{"formula": "Li2CuW2O8", "sg": "P-1", "xc": "revPBE", "largest spin moment on one atom [μB]": 0.567, "experiment": "ordered moment = 0.65 μB (for Cu, 1.5 K, neutron powder diffraction)"}